Calculated properties

| Compound | Space group | Case | lab value | Functional | Result |
|---|---|---|---|---|---|
| Cu$_{2}$GeSeTe$_{2}$ | Cc | - | - | DFT-HSE06 | calculated direct gap E$_{g}$^dir 0.29 eV |
| AsKSr | P$\bar{6}$2m | - | - | DFT-HSE06 | calculated direct gap E$_{g}$^dir 0.97 eV |
| EuBi2O4I | P4/mmm | - | - | DFT-r2SCAN | calculated direct gap E$_{g}$^dir 0.56 eV |
| Lu2ZnHfO6 | P21/c | - | - | r²SCANh | calculated direct gap E$_{g}$^dir 6.06 eV; calculated E$_{gap}$ with SO coupling 5.64 eV; mass density 9.60 g/cm³; formation energy ΔE$_{cp}$ relative to the most competing phases 85 meV/atom |
| F$_{4}$KTl | I4$_{1}$/a | - | - | DFT-HSE06 | calculated direct gap E$_{g}$^dir 4.52 eV |
| Li2ZnB2O5 | P1 | - | - | DFT-HSE06 | calculated direct gap E$_{g}$^dir 6.22 eV; mass density 2.95 g/cm³ |
| F$_{6}$RbScZn | Pmma | - | - | DFT-r2SCAN | calculated direct gap E$_{g}$^dir 5.55 eV |
| AgLuPbS$_{3}$ | Cmc2$_{1}$ | - | - | DFT-HSE06 | calculated direct gap E$_{g}$^dir 2.54 eV |
| Mg2PCl | I-42d | - | - | DFT-HSE06 | calculated direct gap E$_{g}$^dir 2.92 eV |
| Pb$_{2}$LuTaO$_{6}$ (lead lutetium tantalate) | R3 | - | - | DFT-HSE06 | calculated direct gap E$_{g}$^dir 4.07 eV |
| MoO$_{3}$ (molybdenum(VI) oxide) | Cmcm | no spin | MoO3 (orthorhombic alpha-MoO3, Pnma): smallest direct gap 3.2 eV (nanostructure, diffuse reflectance spectroscopy) | r²SCAN+rVV10 | calculated direct gap E$_{g}$^dir 1.87 eV |
| CsBaTe2 | C2/m | - | - | HSEsol | calculated direct gap E$_{g}$^dir 1.76 eV; mass density 4.50 g/cm³; formation energy ΔE$_{cp}$ relative to the most competing phases 101 meV/atom |
| M'-yttrium tantalate | P2/c | - | YTaO4 (C2/c): band gap 5.0 eV (transmittance) | DFT-r2SCAN | calculated direct gap E$_{g}$^dir 4.98 eV |
| elpasolite Cs2NaScF6 | Fm-3m | - | - | DFT-HSE06 | calculated direct gap E$_{g}$^dir 9.43 eV; mass density 4.21 g/cm³; formation energy ΔE$_{cp}$ relative to the most competing phases -31 meV/atom |
| AsClTe | P$\bar{3}$m1 | - | - | DFT-HSE06 | calculated direct gap E$_{g}$^dir 1.98 eV |
| ZrIrH7 | C2/m | - | - | DFT-r2SCAN | calculated direct gap E$_{g}$^dir 2.35 eV |